DFT results

optB86b-vdW run on Pd₂AsTe (P-6m2), (11-20) facet, film thickness 6.0 Å finished: work function = 5.00 eV
hybrid DFT (HSE06) run on RbIO₃ (Pmn2₁) finished: lattice constant a = 6.463 Å, lattice constant b = 4.562 Å, lattice constant c = 6.515 Å
DFT (r2SCAN) run on Ti₄HfN₄ (I4/m), Ti_Hf⁰ defect, 36 atoms per supercell finished: mean outward shift of the defect site's first shell of neighbours = -0.055 Å, largest shift of a host atom = 0.055 Å
DFT-PBEsol run on ZrPdAg (P63/mmc) finished: energy of formation = -0.44 eV/atom
DFT-PBEsol run on InAu₂ (Cmc2₁) finished: elastic Debye temperature = 158.6 K
r2SCAN+rVV10 run on Pt₃Ti₅ (Cmmm) finished: density of states within about 0.4 eV of the Fermi level = 1.138 states/eV per atom
DFT-PBEsol run on Ag2Sn (I4/mmm), (100) surface, 9.1 Å film finished: computed band gap = 0.00 eV
AM05 run on Ti2CoCu (Fm-3m), Zn substituting for Cu, 1 in 8 finished: density of states within about 0.4 eV of the Fermi level = 1.221 states/eV per atom
r2SCAN+D4 run on CdCs₂I₄ (P2₁/m) finished: computed widest gap near the Fermi level = 3.500 eV, computed gap between filled and empty levels = 3.500 eV
DFT (LDA) run on Ag6TaNbTe8 (P-4m2), Pb substituting for Ag (site 1 of 3), 1 in 12 finished: computed widest gap near the Fermi level = 0.922 eV, computed gap between filled and empty levels = 0.000 eV
DFT (r2SCAN) run on BaYb2NiO5 (Immm), (100) surface, 5.5 Å film (remark: doubtful: the cell isn't fully relaxed) finished: surface energy = 1.53 J/m2
DFT (r2SCAN) run on PtPdCaGe₂ (I-4m2) finished: density of states within about 0.2 eV of the Fermi level = 0.482 states/eV per atom
DFT (r2SCAN) run on GeSiC (P1) (remark: doubtful) finished: density of states within about 0.4 eV of the Fermi level = 0.119 states/eV per atom
vdW-DF2 run on Si₂CSn (Fmm2), (100) facet, film thickness 12.8 Å finished: computed band gap = 0.79 eV
BLYP run on LaCoN3 (P-1), (100) surface, 16.2 Å film (remark: doubtful: it includes the strain energy of another functional's geometry) finished: surface energy = 0.52 J/m2
hybrid DFT (HSE06) run on Cu₅YLa₄ (P4/mmm), (110) facet, film thickness 7.5 Å finished: computed band gap = 0.00 eV
rev-vdW-DF2 run on Ta₆NbHfC₄ (Cm) (remark: doubtful: it includes the strain energy of another functional's geometry) finished: energy of mixing from NbTa3C2 and HfTa3C2 in the C2/m structure = -6.656 meV/atom
optPBE-vdW run on Zn₇S₄Te₃ (R3m), V_S⁰ defect (site 2 of 4), 42-atom supercell, referenced to the pure elements (remark: doubtful: it includes the strain energy of another functional's geometry) finished: defect formation energy = 3.59 eV
hybrid DFT (HSE06) run on scheelite-type VYO₄, Ru_V defect, 1-in-4 replacement (remark: doubtful) finished: computed widest gap near the Fermi level = 2.071 eV; vs experiment: undoped VYO4 (zircon, I41/amd): band gap = 3.8 eV (single crystal, optical absorption and reflectance)
r2SCAN+D3(BJ) run on AlAg₃ (C2/c), (001) facet, film thickness 7.0 Å finished: surface energy = 1.24 J/m2
rev-vdW-DF2 run on rock-salt ScN, V_N⁰ defect, Sc-rich environment, 32 atoms per supercell (remark: doubtful: it includes the strain energy of another functional's geometry) finished: defect formation energy = -0.51 eV
DFT-PBEsol run on MnCuSrSe₃ (Cmcm), V_Mn⁰ defect, 36-atom supercell, referenced to the pure elements finished: defect formation energy = 1.07 eV
MVS run on B₄CO₄, film with its surfaces parallel to the (110) planes, film thickness ~12 Å, plane indexed on the ordered lattice finished: ionization energy = 7.39 eV
DFT-PBEsol run on BiAgPd₆ (P4/mmm), Agᵢ⁰ defect, 32-atom supercell, referenced to the pure elements finished: defect formation energy = 3.96 eV